Calculated properties

[SevenNet-0 (machine-learned potential)] HfZrO4 (hafnium zirconate) (space group Pc), -1.6% uniaxial strain parallel to [001]: energy relative to the unstrained cell = 2.487 meV/atom, uniaxial stress, positive in tension = -4.348 GPa
[LDA] MgLu2O4 (space group I4/mmm) (remark: without LO-TO splitting): highest zone-center phonon frequency = 960 cm⁻¹
[MACE-MPA-0+D3(BJ) (machine-learned potential)] Mg3H4O5 (space group P-3m1), +2.4% uniaxial strain along [1-100]: volume = 8.4 Å³ per atom
[r²SCAN] Ag12Sn3Sb (space group Pmm2): volume = 19.0 Å³ per atom
[PBEsol] LaH2F (space group P6/mmm): formation energy = -1.65 eV per atom
[PET-MAD-S 1.6 (machine-learned potential)] Sn3GeO8 (space group Cmmm), -3% uniaxial strain parallel to [001]: energy relative to the unstrained cell = 12.09 meV/atom, uniaxial stress, positive in tension = -11.45 GPa
[HSE06] YI3 (yttrium triiodide), two-dimensional structure, in the SbI3 lattice: theoretical band gap = 4.12 eV
[r²SCAN] Ta3Nb4VN8 (space group Cm), ε_biax = +1.2% in the (001) plane: volume = 10.8 Å³ per atom
[GFN1-xTB (tight binding)] IrNi3Si4 (space group Cc), +0.8% uniaxial strain parallel to [001]: energy relative to the unstrained cell = 0.410 meV/atom, uniaxial stress, positive in tension = 0.938 GPa
[PBEsol] SnO2 (tin(IV) oxide) (space group P2_1): mean distance from the Sn site to its 4 nearest neighbours = 1.949 Å
[PET-MAD-S 1.6 (machine-learned potential)] Ga3In2Sb5 (space group Imm2): lowest optical phonon at the zone centre (negative if imaginary) = 41.55 cm⁻¹
[PBEsol] VMoN2 (space group P6_3/mmc), ε_biax = +1.6% in the (0001) plane: volume = 9.3 Å³ per atom
[LDA] GeSi7 (space group R3m), ε_biax = -3% in the (0001) plane: lattice constant a = 3.730 Å, lattice constant c = 38.17 Å, density = 2.917 g/cm³, mean distance to the nearest neighbour = 2.309 Å, shortest distance from Ge to its first shell of neighbours = 2.322 Å, longest distance from Ge to its first shell of neighbours = 2.376 Å
[PBEsol] In5PAs4 (space group I-4): theoretical band gap = 0.00 eV
[r²SCAN] Pd3IrPt2Ge3 (space group Pm), ε_biax = +3% in the (010) plane: longest distance from Pd to its first shell of neighbours = 3.235 Å, strain normal to the (010) plane = -4.952 %
[PET-OMat-S (machine-learned potential)] MnCoC2O6 (space group R-3): shear modulus (Hill average) = 50.32 GPa, Young's modulus (Hill average) = 129.9 GPa, elastic constant C11 = 214.5 GPa, elastic constant C12 = 80.16 GPa, elastic constant C13 = 65.01 GPa, elastic constant C33 = 123.8 GPa
[HSE06@PBE] Hf3ZrO8 (space group P-4m2), +1.5% uniaxial strain parallel to [100]: theoretical smallest direct gap = 6.302 eV
[PW91] V3AlO6 (space group R3): volume = 19.6 Å³ per atom
[PBE] Cd2Zn2PbGeO8 (space group Pmm2): lattice constant a = 3.283 Å, lattice constant b = 6.265 Å, lattice constant c = 8.932 Å, density = 6.901 g/cm³, mean distance to the nearest neighbour = 2.030 Å, shortest distance from Pb to its first shell of neighbours = 2.084 Å
[r²SCAN] SbNbO4 (space group Cmmm) (remark: doubtful: it includes the strain energy of another functional's geometry): formation energy = -2.05 eV per atom
[HSE06] ScAl3N4 (space group P3m1), at 4 GPa: theoretical band gap = 4.35 eV
[r2SCAN+D3(BJ)] LiBeAs (space group P4/nmm), under biaxial strain of +2.25% in the (110) plane, other dimensions fixed: theoretical band gap = 1.44 eV
[PBE] NbZrO4 (space group P-4m2), under biaxial strain of +2.4% in the (001) plane, other dimensions fixed (remark: doubtful: the average over energy may be far from the value at the Fermi level itself, and can even change the other way): density of states within about 0.2 eV of the Fermi level = 0.648 states/eV per atom
[r²SCAN] CaMg2Sb2 (space group P-3m1): density = 3.868 g/cm³, mean distance to the nearest neighbour = 2.933 Å, lattice constant a = 4.662 Å, lattice constant c = 7.577 Å, mean distance from the Sb site to its 7 nearest neighbours = 3.041 Å [measured: density = 3.95 g/cm³ (Al2CaSi2 type, direct density measurement), a = 4.649, c = 7.561 Å (polycrystal, powder X-ray diffraction)]